Computed values

Measurements on unstrained Ga2SeTe2 (defect zincblende with ordered vacancy planes, F-43m) find a band gap of 1.22 eV (optical transmission and reflectance). GW (G0W0@r2SCAN) predicts that Ga2SeTe2 in Cc (-1.5% biaxial strain in the (010) plane) has a theoretical smallest direct gap of 2.096 eV.